Formula; Space group; System; Method; Remark; Result; experiment
Ba1 Ca1 F4; No. 166; +1.5% biaxial strain in the (11-20) plane, other dimensions held; DFT (PBE); -; computed minimum direct band gap 6.252 eV; -
Rb2PdBr4; P4/mmm; -; DFT (PBEsol); doubtful; hole effective mass (harmonic mean over directions) 3.418 m_0; -
Mo3 Re1 S8; No. 44; -0.5% biaxial strain in the (010) plane; PBE+D3(BJ); -; atomic volume 17 Å³/atom; -
SiC4; R3m; -1% biaxial strain in the (0001) plane; GFN1-xTB (tight binding); -; computed E_gap 0.6 eV; -
W3TaGe2Si6; C2/m; -; DFT (PBEsol); -; density of states within about 0.4 eV of the Fermi energy 0.235 states/eV per atom; -
C5 Ge1 Si4 Sn2; No. 156; -1.5% biaxial strain in the (0001) plane; DFT (PBE); -; "energy difference ΔE with respect to the unstrained lattice 4.723 meV atom⁻¹; mean biaxial stress (tension positive) -3.054 GPa"; -
ScInAl2O6; R3; -2% biaxial strain in the (10-10) plane; DFT (PBEsol); -; "energy difference ΔE with respect to the unstrained lattice 8.465 meV atom⁻¹; mean biaxial stress (tension positive) -6.548 GPa"; -
Al3As2Sb; P3m1; -; DFT (PBE); -; hole effective mass (harmonic mean over directions) 0.234 m_0; -
lead zirconate titanate 50/50; No. 25; -1% biaxial strain in the (100) plane; DFT-LDA; -; atomic volume 13 Å³/atom; -
ScTaPd2Ga2; Pmc21; -; MACE-MPA-0 (machine-learned potential); -; "arithmetic mean of the Voigt and Reuss shear moduli 43.94 GPa; E_VRH 119.0 GPa; νH 0.354; longitudinal acoustic velocity (polycrystalline average) 4.503 km s⁻¹; shear sound speed (polycrystalline) 2.139 km s⁻¹; Debye temperature from elastic constants 280.5 K"; -
C5 Ge3 Sn4 Ta4; No. 156; -; DFT (PBE); doubtful: it includes the strain energy of another functional's geometry; enthalpy of formation 0.4 eV atom⁻¹; -
Ga1 Ge2 Sc1 Te5; No. 156; -; vdW-DF-cx; -; enthalpy of formation -0.5 eV atom⁻¹; -
Co1 Cu1 Pt1 Ti1; No. 47; -; MACE-MPA-0 (machine-learned potential); -; atomic volume 13 Å³/atom; -
mercury(II) sulfate; No. 216; -; r2SCAN+rVV10; -; computed E_gap 2.3 eV; HgSO4 (Pmn21): band gap 4.13 eV (298 K, UV-Vis-NIR transmittance)
B2 CoFe; -; -; r2SCAN meta-GGA; -; atomic volume 11 Å³/atom; volume 11.66 Å³/atom (diffraction)
Al1 As3 Ga1 In1; No. 156; on the lattice of InGaAlP3; DFT (PBE); -; computed minimum direct band gap 0.560 eV; -
NaHSO4; P21/c; -; DFT (PBE); -; computed E_gap 5.5 eV; -
Mg1 Se2 Zn1; No. 156; +1.6% biaxial strain in the (0001) plane, other dimensions held; DFT (PBEsol); -; "average nearest-neighbor distance ⟨dNN⟩ 2.495 Å; minimum distance from Mg to its nearest neighbors 2.552 Å; longest Mg–X distance (X = first-shell neighbor) 2.603 Å"; -
As2 Ca1 Pd2; No. 139; -3% biaxial strain in the (001) plane; PET-OMat-S (machine-learned potential); without LO-TO splitting; highest optical phonon frequency at Γ 222 1/cm; -
As5 In6 P1; No. 8; -1.5% biaxial strain in the (100) plane; GFN1-xTB (tight binding); -; atomic volume 28 Å³/atom; -
Cs2Zn3N2Te; P6/mmm; -; DFT-LDA; -; enthalpy of formation -0.3 eV atom⁻¹; -
LiRuIn2; Fm-3m; -; DFT (PBEsol); -; "density of states within about 0.2 eV of the Fermi energy 0.492 states/eV per atom; average Fermi velocity 6.467 10⁵ m/s"; -
Co2 Cu1; No. 164; -; DFT (PBEsol); -; atomic volume 11 Å³/atom; -
Sr2SbTaO6; P4/mmm; at 8 GPa; r2SCAN meta-GGA; doubtful; density of states within about 0.2 eV of the Fermi energy 0.236 states/eV per atom; -
Ag1 Au2 Cu1; No. 225; -; EAM (force field); -; "elastic constant C11 105.8 GPa; elastic constant C12 132.0 GPa; elastic constant C44 48.51 GPa"; -
Mo1 N2 Ti1; No. 187; -3% biaxial strain in the (10-10) plane, other dimensions held; r2SCAN meta-GGA; -; "density of states within about 0.2 eV of the Fermi energy 0.324 states/eV per atom; average Fermi velocity 2.380 10⁵ m/s"; -
Al1 C3 Mo4; No. 194; +3% uniaxial strain along [11-20]; r2SCAN meta-GGA; -; "density of states within about 0.4 eV of the Fermi energy 0.583 states/eV per atom; energy difference ΔE with respect to the unstrained lattice 7.627 meV atom⁻¹; uniaxial stress (+ tensile, − compressive) 6.277 GPa"; -
Dy1 Nb1 S4; No. 119; at 3 GPa; DFT-LDA; -; computed E_gap 0.0 eV; -
Hf1 O8 Si3; No. 12; -; PET-OMat-S (machine-learned potential); -; atomic volume 9 Å³/atom; -
Ge1 O8 Si1 Sn2; No. 71; -; DFT (PBE); without LO-TO splitting; highest optical phonon frequency at Γ 773 1/cm; -
Ga2 La1; No. 191; +1.5% biaxial strain in the (0001) plane; r2SCAN meta-GGA; -; "density of states within about 0.2 eV of the Fermi energy 0.456 states/eV per atom; average Fermi velocity 5.202 10⁵ m/s; energy difference ΔE with respect to the unstrained lattice 5.883 meV atom⁻¹; mean biaxial stress (tension positive) 2.626 GPa"; -
L12 ScPt3; -; -; rSCAN; -; "density of states within about 0.2 eV of the Fermi energy 0.665 states/eV per atom; average Fermi velocity 4.018 10⁵ m/s"; -